Calculated properties

Calculations on AlInO<sub>3</sub> (R32) with MACE-MPA-0 (machine-learned potential) yield an elastic constant C44 of 79.93 GPa, a Poisson's ratio (Hill average) of 0.299, a longitudinal speed of sound in a polycrystal of 7.198 km/s, a transverse speed of sound in a polycrystal of 3.855 km/s and an elastic Debye temperature of 579.1 K.
Calculations on rutile germanium(IV) oxide with r²SCAN (remark: doubtful: it includes the strain energy of another functional's geometry) yield a formation energy of -1.80 eV per atom. Experimentally, it has a formation enthalpy of -580.1 kJ/mol (298.15 K).
With GGA-PBE, we obtain for the neutral hafnium vacancy (VHf) (site 1 of 2) in Hf<sub>3</sub>O<sub>8</sub>Zr (Pmm2) (calculated in a cell of 24 atoms) a computed widest gap near the Fermi level of 3.061 eV and a computed gap between filled and empty levels of 0.222 eV.
Calculations on Pb<sub>2</sub>Pd (101) (I4/mcm) (4.5 Å slab) with r2SCAN+SOC yield a work function of 4.12 eV.
With GGA-PBE, we obtain for a slab cut parallel to the (110) plane of cadmium(II) telluride (CdTe) (t ≈ 12 Å, outermost Te atoms replaced with Se) an electron affinity of 4.43 eV.
With GGA-PBE, we obtain for HfSe<sub>4</sub>Zr (100) (I-4m2) (5.3 Å slab) an electron affinity of 4.96 eV.
With PBEsol+U, we obtain for the (001) surface of NiO (Fm-3m) (8.2 Å film) (remark: doubtful) a density of states within about 0.2 eV of the Fermi level of 0.613 states/eV per atom.
With GGA-PBE, we obtain for Fe2TeSO8F2 (C2) (remark: not the ground state; doubtful) a mean electron effective mass of 2.70 electron masses.